Within hybrid DFT (HSE06), CeCoGe$_{3}$ (No. 42) is found to have a calculated band gap of 0.0 eV. As measured, CeCoGe3 (I4mm) has a band gap of 0 eV (a metal, no gap). Ta$_{3}$Rh$_{5}$ (No. 65) was studied in DFT-LDA (remark: doubtful: it includes the strain energy of another functional's geometry), where its formation energy equals -0.5 eV atom⁻¹. Within PET-OMAD-S (machine-learned potential), Tl$_{6}$MoO$_{12}$ (No. 148) is found to have a second-order elastic constant C$_{44}$ of 40.80 GPa, a ν (Hill average) of 0.372, a polycrystalline P-wave velocity of 4.232 km/s, a transverse acoustic velocity v$_{T}$ in polycrystalline form of 1.908 km/s and a Debye temperature derived from elastic moduli of 268.6 K. Within DFT (PBEsol), CaZr$_{2}$Pt$_{2}$ (No. 139) is found to have an intrinsic resistivity at 300 K of 20 μΩ·cm. TaWNb2S8 (P3m1) was studied in SCAN+rVV10, where its DOS near E$_{F}$ (about ±0.4 eV) equals 0.504 states/eV per atom. Be2Sn2P3As (C2) was studied in DFT (r2SCAN), where its mean atomic volume equals 20 Å3/atom. Within DFT (PBEsol), ullmannite-type IrSbSe is found to have a mean atomic volume of 20 Å3/atom. Al$_{4}$NP$_{2}$As (No. 25) was studied in GFN1-xTB (tight binding), where its Hill-averaged shear modulus G$_{H}$ equals 31.83 GPa, its polycrystalline Young's modulus (Hill) equals 83.41 GPa, its ν (Hill average) equals 0.310, its estimated Vickers hardness (empirical correlation) equals 4.806 GPa, its polycrystalline P-wave velocity equals 6.378 km/s and its transverse acoustic velocity v$_{T}$ in polycrystalline form equals 3.346 km/s. RaAlInTe$_{4}$ (No. 23) (uniaxial strain ∥ [100]: +1.2%) was studied in hybrid DFT (HSE06), where its calculated band gap equals 2.0 eV. Within hybrid DFT (HSE06), BaCa$_{3}$S$_{4}$ (No. 123) (external pressure of 2 GPa) is found to have a calculated band gap of 3.1 eV. Sr$_{2}$HgF$_{6}$ (No. 71) was studied in DFT (r2SCAN), where its highest Gamma-point phonon wavenumber of the calculated cell equals 350.4 cm^-1. Sr$_{5}$SSe$_{4}$ (No. 139) (external pressure of 1 GPa) was studied in DFT (r2SCAN), where its mean atomic volume equals 30 Å3/atom.